Calculated properties

CsRbPdHgI6 (I-4m2) by DFT-LDA => calculated band gap Eg 0.78 eV
β-Sn (I41/amd), (110) surface, 10.5 Å film by GGA-PBEsol => calculated band gap Eg 0.00 eV; vs experiment: bulk Sn (I41/amd): band gap 0 eV (a metal, no gap)
Na2ReBr6 (sodium rhenium bromide), 2D slab by HSE => calculated band gap Eg 2.89 eV
orthorhombic Al2 As2 In1 P1 (Imm2) by AM05 => calculated band gap Eg 1.05 eV
γ-GaSe (R3m), 2D slab, 2L by PBE+D3(BJ) => calculated band gap Eg 1.49 eV; vs experiment: GaSe (R3m): band gap 3.5 eV (film, doped, 1 layer, 77 K, Scanning tunnelling spectroscopy)
orthorhombic InGaO3 (indium gallium oxide) (Pna2_1) by GGA-PBE => calculated band gap Eg 1.42 eV; vs experiment: InGaO3 (β-Ga2O3 type, C2/m): band gap 3.3 eV (approximate)
trigonal AlGaN2 (aluminum gallium nitride) (P3m1) by PBE0@PBE => calculated band gap Eg 4.77 eV
orthorhombic Bi1 Ca4 O1 Sb1 (Cmcm) by r²SCAN => calculated band gap Eg 1.23 eV